Computed values

Task: estimate the WC result for Cu3PTe4 [#121].
Answer: density of states within about 0.2 eV of the Fermi level 0.254 states/eV per atom

Task: estimate the rigid-ion Morse (force field) result for Ba3Zr2SnO9 [Cmmm].
Answer: bulk modulus 171 GPa

Task: estimate the PBEsol+SOC result for PdCd [P-6m2].
Answer: density of states within about 0.2 eV of the Fermi level 0.420 states/eV per atom and mean Fermi velocity 7.679 10⁵ m/s

Q: What does PBE+D3(BJ) give for Cd2SnZnO4 [#6]?
A: The energy of formation is -1.14 eV/atom.

Task: estimate the r2SCAN+D3(BJ) result for NbW3S8 [#8] (-3% uniaxial strain along [010]).
Answer: lattice constant a 11.23 Å, lattice constant b 6.247 Å, lattice constant c 6.334 Å, density 7.031 g/cm³, mean distance to the nearest neighbour 2.395 Å and shortest distance from W to its first shell of neighbours 2.390 Å

Q: What does DFT-LDA give for Co2Si-type dinickel germanide?
A: The calculated band gap is 0.00 eV.

Task: estimate the HSE03 result for a sheet of GaSbS3 (remark: doubtful).
Answer: electron affinity 4.27 eV

Q: What does GGA-PBEsol give for Co3Ni2Si10 [C2/m] (+1% uniaxial strain along [001])?
A: The lattice constant a is 6.524 Å, the lattice constant b is 3.754 Å, the lattice constant c is 15.70 Å, the density is 5.022 g/cm³, the mean distance to the nearest neighbour is 2.293 Å and the shortest distance from Si to its first shell of neighbours is 2.272 Å.

Q: What does PBE0@PBE give for In2GaN3 [#164] (+0.75% biaxial strain in the (10-10) plane)?
A: The calculated smallest direct gap is 2.338 eV.

Q: What does GGA-PBEsol give for SnSi5C6 [#146]?
A: The lattice constant a is 5.466 Å, the lattice constant c is 15.53 Å, the density is 4.106 g/cm³, the mean distance to the nearest neighbour is 1.905 Å, the shortest distance from Sn to its first shell of neighbours is 2.109 Å and the longest distance from Sn to its first shell of neighbours is 2.116 Å.

Task: estimate the GGA-PBEsol result for K2AuGaH6 [#225] (at 3 GPa).
Answer: density of states within about 0.2 eV of the Fermi level 0.120 states/eV per atom

Q: What does GGA-PBEsol give for InAlS3 [#161] (+2% biaxial strain in the (0001) plane, other dimensions held)?
A: The hole mass (harmonic mean over directions) is 0.687 m_e.

Q: What does DFT-LDA give for Li2NbOsS6 [#146]?
A: The volume is 16.8 Å³/atom.

Q: What does r²SCAN give for a sheet of TaMoSeTe3?
A: The mean distance to the nearest neighbour is 2.659 Å, the height between the outermost atoms is 3.694 Å, the lattice constant a is 3.581 Å, the lattice constant b is 6.197 Å and the mean distance from the Ta site to its 6 nearest neighbours is 2.743 Å.

Task: estimate the GGA-PBEsol result for Co2NF [#160].
Answer: volume 10.8 Å³/atom

Q: What does r²SCAN give for rock salt caesium chloride (at 2 GPa)?
A: The lattice constant a is 6.762 Å, the density is 3.616 g/cm³, the mean distance to the nearest neighbour is 3.381 Å, the shortest distance from Cl to its first shell of neighbours is 3.381 Å, the longest distance from Cl to its first shell of neighbours is 3.381 Å and the change in volume is -9.949 %.
Measurements on CsCl (halite type, Fm-3m) at ambient pressure find a = 7.02 Å (high-temperature phase) and a density of 3.23 g/cm³ (high-temperature phase).

Task: estimate the GGA-PBE result for Ge11Sn [Cm].
Answer: density 5.088 g/cm³, mean distance to the nearest neighbour 2.507 Å, lattice constant a 21.45 Å, lattice constant b 4.136 Å, lattice constant c 7.164 Å and β of the conventional cell 109.5 °

Q: What does GGA-PBE give for GaSb [P63mc] (on the lattice of InSb) (remark: without LO-TO splitting)?
A: The top optical phonon is 166 cm-1.
Measurements on GaSb (F-43m) find a highest zone-centre phonon of 226 cm⁻¹ (by Raman scattering, on a bulk sample).

Task: estimate the GGA-PBEsol result for Zr8Mo4CN3 [#164].
Answer: energy of formation -0.60 eV/atom

Task: estimate the vdW-DF-cx result for SiC4 [R3m].
Answer: calculated smallest direct gap 2.594 eV

Task: estimate the DFT-LDA result for Sn3Ge4C [#156] (-0.75% biaxial strain in the (10-10) plane).
Answer: volume 22.5 Å³/atom

Q: What does AM05 give for TaMn3Zn4 [#65]?
A: The density of states within about 0.2 eV of the Fermi level is 0.666 states/eV per atom, the spin polarisation near the Fermi level is -17.85 % and the largest spin moment on one atom is 2.963 μB.

Q: What does GGA-PBEsol give for Ti [Fm-3m] (+1.6% uniaxial strain along [110], other dimensions held)?
A: The density of states within about 0.2 eV of the Fermi level is 1.685 states/eV per atom, the mean Fermi velocity is 3.472 10⁵ m/s, the energy relative to the unstrained cell is 1.065 meV/atom and the uniaxial stress, positive in tension is 2.827 GPa.

Q: What does GGA-PBE give for In6AlGaP8 [#38]?
A: The calculated band gap is 0.00 eV.

Task: estimate the GGA-PBEsol result for CuAl [P-6m2] (-0.75% uniaxial strain along [0001]).
Answer: density of states within about 0.2 eV of the Fermi level 0.248 states/eV per atom and mean Fermi velocity 8.479 10⁵ m/s

Q: What does rVV10 give for Ge4SSe2Te [#6] (+2.25% biaxial strain in the (001) plane) (remark: without LO-TO splitting)?
A: The top optical phonon is 276 cm-1.

Q: What does GGA-PBE give for Co4GeSi3 [#146]?
A: The volume is 11.3 Å³/atom.

Q: What does PBE+D3(BJ) give for tungsten(IV) sulfide (WS2) [#194] (+3% uniaxial strain along [11-20], other dimensions held)?
A: The energy relative to the unstrained cell is 11.44 meV/atom and the uniaxial stress, positive in tension is 6.737 GPa.

Q: What does PBE+D3(BJ) give for La2Cl3I3 [#38] (+1.5% uniaxial strain along [100], other dimensions held) (remark: without LO-TO splitting)?
A: The top optical phonon is 212 cm-1.

Task: estimate the AM05 result for lanthanum vanadium trioxide (LaVO3) [#221] (remark: doubtful).
Answer: spin polarisation near the Fermi level 21.35 % and largest spin moment on one atom 0.455 μB
In the lab, LaVO3 (distorted perovskite, Pnma) shows an ordered moment of 1.3 μB (for V, neutron scattering).

Task: estimate the GGA-PBE result for LiBiSbCl [#160] (at 1 GPa).
Answer: volume 32.1 Å³/atom

Q: What does WC give for NbMoCu6 [#187] (at 8 GPa)?
A: The density of states within about 0.2 eV of the Fermi level is 0.862 states/eV per atom.